Computed values

crystal, space group, case, method, remark, result, expt.
β-Co, -, "(110) surface plane, 6.1-Å-thick slab", DFT (PBEsol), -, DOS near EF (about ±0.2 eV) 1.207 states/eV per atom; spin polarization around the Fermi energy -74.23 %; maximum local spin moment 1.804 μ_B, -
Sc2SeTe2, "R3m, rhombohedral", "nanosheet, 2L", DFT-LDA, doubtful, ionization potential (IP) 5.37 eV, -
A15 Mo3Ga, Pm-3n, -, DFT-LDA, -, DOS near EF (about ±0.4 eV) 0.464 states/eV per atom, -
ordered Hg0.5Mg0.5Se, "P6_3mc, hexagonal", "Te replacing Se (Te_Se) (next to 1 Hg and 3 Mg), 1 out of 16", PBEsol+D3, doubtful: it includes the strain energy of another functional's geometry, energy of substitution 0.84 eV, -
InO6Sc2Y, "R3, rhombohedral", -, DFT (PBEsol), doubtful: it includes the strain energy of another functional's geometry, formation energy from the elements -3.09 eV atom⁻¹, -
BCV2, -, "(110) thin film, t_film ≈ 8 Å, surface ∥ parent {100}_cubic", DFT (PBE), -, vacuum work function 4.56 eV, -
As2Se3, "C2/m, monoclinic", -, PET-OMAD-S+D3(BJ) (machine-learned potential), -, volume per atom 21.3 A^3/atom, volume = 23.13 Å³/atom (diffraction)
θ-Al2O3, -, "(100) surface plane, 17.3-Å-thick slab", PBEsol+D3(BJ), -, electron affinity 2.73 eV, Al2O3 (phase not stated): electron affinity = 1.92 eV
spinel CdIn2O4, "Fd-3m, cubic", "neutral In monovacancy (V_In), 28-atom supercell, elemental reference states", BLYP, doubtful: it includes the strain energy of another functional's geometry, E_form 7.89 eV, -
AsSbSeTe2, "R3m, rhombohedral", -, PET-OMAD-S+D3(BJ) (machine-learned potential), -, volume per atom 26.0 A^3/atom, -
Sb2Se2Te, "R-3m, rhombohedral", "nanosheet, 2L", PBE0@PBE, -, electron affinity 4.28 eV, -
PtNiSe2, R3m, "sheet, 1 layer", PBE+D3(BJ), -, DOS near EF (about ±0.2 eV) 0.625 states/eV per atom, -
MoRu, P-6m2, "(11-20) surface, 5.5 Å film", DFT (PBEsol), -, mean nearest-neighbour distance 2.566 Å; extent of the slab's atomic coordinates along the surface normal 3.765 Å; shortest interatomic distance d_min 2.559 Å, -
FeB-type HfSi, -, "(001) surface plane, 7.8-Å-thick slab", DFT-LDA, -, vacuum work function 4.26 eV, -
HfMoN2, P-6m2, "neutral Mo vacancy, 32-atom cell, from the pure elements", DFT-LDA, doubtful: it includes the strain energy of another functional's geometry, E_form 0.66 eV, -
Ge5Si, "Imm2, orthorhombic", "neutral Si interstitial (Si_i), in-plane strain: -0.75% biaxial, plane: (001), cell size: 54 atoms, μ_Ge at the Ge-rich limit", r2SCAN meta-GGA, doubtful: it includes the strain energy of another functional's geometry, E_form 4.48 eV, -
AlGaInP3, "Cm, monoclinic", "(010) surface plane, 4.0-Å-thick slab", HSE06@PBE, -, electron affinity 3.34 eV, -
HfSnO4, I41/amd, "V substituting for Hf, 1 in 4", r2SCAN meta-GGA, -, total spin moment per cell 1 μ_B; maximum local spin moment 1.018 μ_B, -
ordered VAl0.5Ga0.5O3, "R3, rhombohedral", -, DFT (PBEsol), -, crystal density 5.143 g/cm3; mean nearest-neighbour distance 1.905 Å; cell length a 4.907 Å; length of lattice vector c 13.69 Å; mean Al–neighbor distance (6 nearest neighbors) 1.921 Å; mean Ga–neighbor distance (6 nearest neighbors) 2.002 Å, -
S4TaW, -, "Cl replacing S (Cl_S) (next to 1 Ta and 2 W) in a sheet, 12.5% Cl substitution", DFT (PBE), -, thickness between the outermost atoms 3.203 Å; average bond length at the dopant site (3 nearest neighbors) 2.517 Å; areal strain based on area per atom -0.474 %, -
PbSn3Te4, "Pm-3m, cubic", -, DFT (PBE), doubtful: the cell and its end members may not have kept one structure, enthalpy of mixing ΔH_mix from the Fm-3m end members SnTe and PbTe 4.701 meV atom⁻¹, -
Nb4CoP, P4/mcc, "neutral Nb vacancy, 24-atom cell, from the pure elements", DFT (PBE), -, E_form 3.00 eV, -
CNb2, "P-3m1, trigonal", -, DFT (PBE), -, DOS near EF (about ±0.4 eV) 0.501 states/eV per atom, -
AuGaGeSe4, "I-4, tetragonal", "neutral Ge-on-Se antisite (Ge_Se), 35-atom supercell, elemental reference states", PBE+D3, doubtful: it includes the strain energy of another functional's geometry, E_form 1.42 eV, -